Calculated properties

hybrid DFT (HSE06) gives RuCuAl3 (#107) a calculated band-gap energy of 0.00 eV.
hybrid DFT (HSE06) predicts that the (11-20) surface of NiAuAgIn2 (P3m1) (8.8 Å film) has a calculated band-gap energy of 0.00 eV.
hybrid DFT (HSE06) predicts that Co4PtNi8 (110) (#12) (9.6 Å thick) has a calculated band-gap energy of 0.00 eV.
HISS predicts that Zr4NiZn3 (#123) has a calculated band-gap energy of 0.00 eV.
hybrid DFT (HSE06) predicts that hafnium disulphide (#227) has a calculated band-gap energy of 1.08 eV. Measurements on HfS2 (P-3m1) find a band gap of 2.06 eV (an indirect gap, at 20 K, by optical transmittance and thermoreflectance, on a single crystal).
DFT (LDA) gives Sc2NiIn2Sn4 (110) (#65) (12.4 Å thick) a calculated band-gap energy of 0.00 eV.
PBEsol+D3 gives MgAsSe3 (#148) a calculated band-gap energy of 1.02 eV.
rev-vdW-DF2 predicts that an isolated sheet of Ag2CrBr6 (#148) (1 monolayer) has a calculated band-gap energy of 0.00 eV.
hybrid DFT (HSE06) gives VIr8 (I4/mmm) a calculated band-gap energy of 0.00 eV.
hybrid DFT (HSE06) predicts that HgGeS (#31) has a calculated band-gap energy of 0.00 eV.
hybrid DFT (HSE06) gives CsKPt2O4 (010) (#38) (12.7 Å thick) a calculated band-gap energy of 0.00 eV.
mBEEF predicts that a (110) slab of tetrataenite (FeNi) (3.5 Å thick) has a calculated band-gap energy of 0.00 eV.
HSE12 predicts that Co6CuAg (#25) has a calculated band-gap energy of 0.00 eV.
hybrid DFT (HSE06) gives a (010) film of MgCdS2 (about 13 Å thick) a calculated band-gap energy of 2.23 eV.
HISS gives a (10-10) film of HfNbCSn (about 8 Å thick, with Ge for the outermost Sn) a calculated band-gap energy of 0.00 eV.
hybrid DFT (HSE06) predicts that the (010) surface of Ti2W2C3 (C2/m) (7.6 Å film) has a calculated band-gap energy of 0.00 eV.
hybrid DFT (HSE06) predicts that Pt5Ni7 (001) (#12) (16.4 Å thick) has a calculated band-gap energy of 0.00 eV.
hybrid DFT (HSE06) gives Pd3In (0001) (#194) (6.8 Å thick) a calculated band-gap energy of 0.00 eV.
r²SCAN+D3(BJ)+SOC predicts that the (100) surface of AgAl (P4/nmm) (8.6 Å film) has a calculated band-gap energy of 0.00 eV.
hybrid DFT (HSE06) predicts that the (100) surface of NbNi8 (I4/mmm) (3.7 Å film) has a calculated band-gap energy of 0.00 eV.
hybrid DFT (HSE06) predicts that Ca5MnP4 (010) (#8) (6.1 Å thick) (remark: not the ground state) has a calculated band-gap energy of 0.52 eV.
hybrid DFT (HSE06) predicts that ε′-iron(I) hydride (11-20) (3.9 Å thick) has a calculated band-gap energy of 0.00 eV.
DFT (r2SCAN) gives ZrRhAs (010) (#62) (5.9 Å thick) a calculated band-gap energy of 0.00 eV.
DFT (PBEsol) predicts that TaVW4 (110) (#123) (4.4 Å thick) has a calculated band-gap energy of 0.00 eV.